Within PBE0, ferroelectric LiTaO3 (R3c) is found to have a volume of 10 Å^3/atom. In the lab, it shows a volume of 10.57 Å³/atom (293 K, diffraction).
The (332) surface of Th2In (I4/mcm) was studied in r2SCAN meta-GGA, where its surface energy equals 1.1 J/m2.
orthorhombic ZnSiN₂ (Pna2₁) was studied in HSE06 hybrid DFT, where its electron Fermi-surface complexity factor calculated with the HSE06 hybrid functional equals 1, its minimum eigenvalue of the electron effective mass tensor at the HSE06 level equals 0.34 m_e, its HSE06 conduction-band effective mass in the heavy-mass direction equals 0.39 m_e, its smallest HSE06 direct gap between the first and second conduction bands near the band edge equals 1.86 eV, its assured n-type complexity factor calculated with the HSE06 hybrid functional equals 1 and its assured electron density-of-states effective mass (HSE06) equals 0.35 m_e.
Within the Bethe-Salpeter equation for an X-ray absorption spectrum (on r²SCAN's bands), W3MoS8 (P-6m2) is found to have a BSE absorption cross-section at the first S K-edge peak of 0.41 Mb.
Within HSE06 hybrid DFT, cubic WLaBaKO₆ (F4̄3m) is found to have a computed energy band gap of 4.0 eV.
triclinic NiNa₄O₄ (P1̄) was studied in r²SCAN+U, where its calculated density equals 3.06 g/cm3.
rhombohedral LiCrC₂O₆ (R3̄) (temperature: 300, grain: 20) was studied in Boltzmann equation in PET-OMat, on a structure that the potential relaxed and DFT didn't, where its average phonon linewidth-to-frequency ratio at room temperature from the Boltzmann transport equation with a machine-learned interatomic potential equals 5.09 %, its MLIP-BTE fraction of phonon thermal conductivity arising from intermode tunneling at room temperature equals 5.33 %, its τ_4ph⁻¹/τ_tot⁻¹ for heat-carrying phonons at room temperature (machine-learned potential, Boltzmann equation) equals 15.6 % and its Λ at κ_cum/κL = 0.5 (MLP-based phonon BTE, 300 K) equals 17.2 nm.
Within r2SCAN meta-GGA, the (100) surface of Y3Ga5O12 (Ia-3d) (remark: may be polar) is found to have a surface energy of 1.7 J/m2.
Within r²SCAN+rVV10, monoclinic Hg₄K₃F₁₂ (Pm) is found to have a G-modulus of 12 GPa and an E-modulus of 32 GPa.
Within DFT (PBEsol), MnP-type IrSi is found to have a magnetic moment per atom of 0.0 μ_B/atom.
inverse perovskite PbBa₃O was studied in r2SCAN meta-GGA, where its magnetic moment per atom equals 0.0 μ_B/atom.
BaMn2O4 (P21/m) was studied in HSE06 hybrid DFT, where its computed energy band gap equals 3.1 eV.
Within r²SCAN+rVV10, tetragonal Zn₂TeS (I4̄2d) is found to have a volume of 23 Å^3/atom.
Within r2SCAN meta-GGA, Sr2Rh4PtB4 (Fmmm) is found to have a calculated density of 8.66 g/cm3, a decomposition energy ΔEd (compound minus competing phases) of -19 meV per atom, an E_coh of 5.73 eV/atom and a density of states at the Fermi level of 0.09 per eV per atom.
Within r2SCAN meta-GGA, orthorhombic Pt₄Sr₃As₄ (Immm) is found to have a computed energy band gap of 0.0 eV.
Within r²SCAN+rVV10, Bi3AlS6 (P21/m) is found to have a ΔHf of -0.6 eV/atom.